DFT results

| formula | space group | system | method | remark | result | lab value |
|---|---|---|---|---|---|---|
| cubic Sr | Im-3m | - | PBE+D3 | - | cell volume per atom 52.9 A^3/atom | Sr (Fm-3m): volume = 56.32 Å³/atom (diffraction) |
| monoclinic ordered Sn₀.₂₅Si₀.₇₅C | Cm | - | GGA-PBE | doubtful: it includes the strain energy of another functional's geometry | ΔHf 0.73 eV atom⁻¹ | - |
| cubic EuPb₃Te₄ | Pm-3m | - | GGA-PBE | - | largest on-site spin moment 6.593 μB | - |
| tetragonal ordered Sn₀.₅Ge₀.₂₅Si₀.₂₅O₂ | I-4 | neutral silicon-on-tin antisite defect (Si(Sn)) (8-fold site), 24-atom cell | GGA-PBE | - | calculated maximum gap around the Fermi energy 1.321 eV; calculated E_gap (HOMO-LUMO) 1.321 eV | - |
| NaCl-type TlBr | - | (110) surface plane, 4.6 Å film | HSE06@PBE | - | ionization potential (IP) 6.28 eV | - |
| InAlAsSb | P3m1 | (11-20) surface, 6.4 Å film | GGA-PBE | doubtful: it includes the strain energy of another functional's geometry | E_surf 0.35 J m⁻² | - |
| GaTeCl | - | silicon dopant on a gallium site (Si(Ga)) in a sheet, 1 in 12 | r²SCAN | - | net spin magnetic moment per cell 1 μB; largest on-site spin moment 0.133 μB | - |
| GeSi2 | P-3m1 | As substituting for Si (next to 1 Ge and 3 Si), under -1.2% of biaxial strain in the (0001) plane ({111} on the underlying cubic axes), 1 in 36 | LDA | - | calculated E_gap (HOMO-LUMO) 0.000 eV | - |
| GeSi15 | Amm2 | B substituting for Si (site 10 of 11), 1 in 30 | PET-OMAD-S (machine-learned potential) | - | substitutional energy 0.29 eV | - |
| rhombohedral Bi₃AlO₆ | R3 | germanium dopant on a bismuth site (Ge(Bi)) (site 3 of 3), 1 in 9 | GGA-PBE | - | substitutional energy 1.02 eV | - |
| WSSe | P-3m1 | Cl substituting for Se, 1 in 8 | PBE+D3(BJ) | - | substitutional energy 1.01 eV | - |
| trigonal Ga₆P₅As | P3m1 | neutral hydrogen interstitial defect (Hᵢ), 48-atom cell, from the pure elements | MACE-MPA-0 (machine-learned potential) | - | formation energy 1.22 eV | - |